DFT (PBE) gives Ba3 Hf1 O9 Pb2 in P4/mmm (remark: doubtful) a density of states within about 0.4 eV of the Fermi energy of 0.078 states/eV per atom.

DFT (PBE) gives Ni2 S1 Sc2 Sn1 in R3m a theoretical energy gap of 0.0 eV.

optB86b-vdW+U gives CrAsO4 in I-4 a density of states within about 0.2 eV of the Fermi energy of 0.615 states/eV per atom, a DOS spin polarization near E<sub>F</sub> of 100 % and a maximum local spin moment of 3.029 μB.

r2SCAN meta-GGA gives Mn1 Zn3 in Pm-3m (remark: not the ground state; doubtful) a volume per atom of 14 Å³ per atom. Experimentally, it has a volume of 14.38 Å³/atom (diffraction).

DFT (PBE) predicts that Pt7FeNi8 in Fmmm (on the lattice of Mn7FeNi8) has a density of states within about 0.4 eV of the Fermi energy of 1.359 states/eV per atom, a DOS spin polarization near E<sub>F</sub> of -19.76 % and a maximum local spin moment of 2.919 μB.

PET-MAD-S 1.6 (machine-learned potential) gives Hf3ZrN4 in Cmmm a volume per atom of 12 Å³ per atom.

DFT (PBE) gives Al1 As3 In2 in I-4m2 (remark: doubtful: the gap is so narrow that the bands may be crossed or inverted) a theoretical energy gap of 0.1 eV.

PET-OMAD-S (machine-learned potential) gives ordered Ta<sub>0.375</sub>Nb<sub>0.625</sub>N in Imm2 (+2.4% [001] uniaxial strain) a ΔE vs. the undeformed cell of 7.174 meV atom⁻¹ and an applied uniaxial stress (σ > 0 for tension) of 9.122 GPa.

r²SCAN+rVV10 gives romarchite (tin monoxide) a calculated density of 6.511 g/cm^3, a mean nearest-neighbour (NN) spacing of 2.222 angstrom, a length of lattice vector a of 3.800 angstrom, a length of lattice vector c of 4.757 angstrom and a mean Sn-site bond distance (CN = 4) of 2.222 angstrom. When it is measured, the density is 6.45 g/cm³ (given as specific gravity) and a = 3.796 Å (litharge type (B10)).

PET-OMAD-S (machine-learned potential) gives Li2 S4 Sc1 Ta1 in P2/m (remark: without LO-TO splitting) a highest phonon wavenumber at q = 0 (without LO–TO splitting) of 383 cm-1.

r2SCAN meta-GGA predicts that Mo2 P4 Ta1 W1 in Pmm2 (under biaxial strain of -1.6% in the (001) plane) has a density of states within about 0.2 eV of the Fermi energy of 0.356 states/eV per atom, a ΔE vs. the undeformed cell of 11.68 meV atom⁻¹ and a mean in-plane stress (negative in compression) of -7.916 GPa.

PBE+U gives Fe1 Mn4 O8 V1 in C2/m an enthalpy of formation of -2.1 eV atom⁻¹.

LAK predicts that Cd1 Ir1 Th1 in P-62m has a density of states within about 0.2 eV of the Fermi energy of 0.712 states/eV per atom.

DFT (PBE) predicts that Se4 V3 in C2/m (NM calculation) (remark: doubtful: it includes the strain energy of another functional's geometry) has an energy relative to the solution obtained from ferromagnetic initial spins of 97.28 meV per V atom.

rigid-ion Morse (force field) gives Mg<sub>2</sub>SiO<sub>4</sub> (magnesium orthosilicate) in P-3m1 (under biaxial strain of +3% in the (10-10) plane) a volume per atom of 11 Å³ per atom. In experiments on unstrained Mg2SiO4 (Pnma), the volume is 10.36 Å³/atom (295 K, diffraction).

DFT-LDA predicts that As2 Ga3 P1 in I-4m2 has a G<sub>H</sub> of 49.20 GPa, an aggregate Young's modulus Y (VRH) of 122.2 GPa, an elastic modulus C<sub>11</sub> of 153.1 GPa, an elastic modulus C<sub>12</sub> of 27.30 GPa and an elastic modulus C<sub>13</sub> of 55.57 GPa.

r²SCAN+rVV10 gives Al1 Ga5 P6 in R3 an enthalpy of formation of -0.5 eV atom⁻¹.

DFT (PBE) predicts that R-Nb2O5 in C2/m (remark: doubtful: it includes the strain energy of another functional's geometry) has a relative energy vs. the C2/c polymorph of -15.12 meV atom⁻¹.

DFT (PBE) gives Al1 Co1 La2 O6 in P4/mmm (under biaxial strain of -1% in the (100) plane) a ΔE vs. the undeformed cell of 3.012 meV atom⁻¹ and a mean in-plane stress (negative in compression) of -4.157 GPa.

DFT (PBEsol) predicts that ordered Ge<sub>0.2</sub>Si<sub>0.8</sub>C in I-4m2 (in the unit cell of PbSi<sub>4</sub>C<sub>5</sub>) has an elastic modulus C<sub>33</sub> of 309.7 GPa, an elastic modulus C<sub>44</sub> of 192.5 GPa, a Poisson's ratio (Voigt–Reuss–Hill average) of 0.101, a polycrystalline P-wave velocity of 10.13 km/s, an aggregate shear-wave velocity V<sub>S</sub> of 6.749 km/s and a Debye temperature derived from elastic moduli of 969.7 K.

WC gives rhombohedral BaTiO3 in R3m (-0.8% biaxial strain in the (10-10) plane) (remark: doubtful) a hole effective mass (harmonic mean over directions) of 1.157 m_e.

rev-vdW-DF2 gives ReTe<sub>2</sub> (rhenium ditelluride) in P-3m1 a net magnetic moment μ of 0.3 μB/atom.

DFT (PBE) predicts that orthorhombic perovskite strontium hafnate in Pnma (remark: doubtful: it includes the strain energy of another functional's geometry) has an enthalpy of formation of -3.4 eV atom⁻¹. Experimentally, SrHfO3 (Pnma) has a formation enthalpy of -1784 kJ/mol (298 K, Kubaschewski's thermochemical tables).

rev-vdW-DF2 gives Hf3 S5 Se3 Zr1 in Cm (under biaxial strain of +1% in the (100) plane) a hole effective mass (harmonic mean over directions) of 0.419 m_e.

r2SCAN meta-GGA predicts that Cu1 Ti1 in P3m1 (in the unit cell of AlCu) has a density of states within about 0.2 eV of the Fermi energy of 0.889 states/eV per atom.

GLLB-SC gives ordered Sb<sub>2</sub>Se<sub>1.5</sub>Te<sub>1.5</sub> in C2 a theoretical E<sub>g</sub>^dir of 0.919 eV.

DFT (PBE) gives Si1 Sn11 in Cm a mean Sn-site bond distance (CN = 4) of 2.854 angstrom.

DFT (PBE) gives LaAs in F-43m a bulk modulus B<sub>0</sub> of 42 GPa. As measured, LaAs (Fm-3m) has a bulk modulus of 92 GPa.

HSE03 predicts that Ag2 Bi1 O3 in Pc (+2.25% [100]/[010] shear strain) has a theoretical E<sub>g</sub>^dir of 1.435 eV. Measurements on unstrained Ag2 Bi1 O3 (orthorhombic Pnn2) find a band gap of 1.25 eV (ceramic, spectroscopic ellipsometry).

non-SCC DFTB+LJ (tight binding) gives h-boron nitride in P6<sub>3</sub>/mmc (+2.4% biaxial (0001) strain at constant perpendicular cell length) (remark: doubtful) a hole effective mass (harmonic mean over directions) of 1.049 m_e.

PET-OMAD-S (machine-learned potential) predicts that hexagonal niobium diboride has a volume per atom of 9 Å³ per atom.

DFT (PBE) predicts that Ge2 Nb1 Si2 Ti1 in C2 (+1.5% [100]/[010] shear strain) has a density of states within about 0.2 eV of the Fermi energy of 0.295 states/eV per atom, a ΔE vs. the undeformed cell of 1.067 meV atom⁻¹ and a σ<sub>shear</sub> of 1.506 GPa.